First-principles data

GeO2 [#96] by r2SCAN meta-GGA => atomic volume 15 Å3/atom; vs experiment: GeO2 (P42/mnm): volume = 9.22 Å³/atom (diffraction)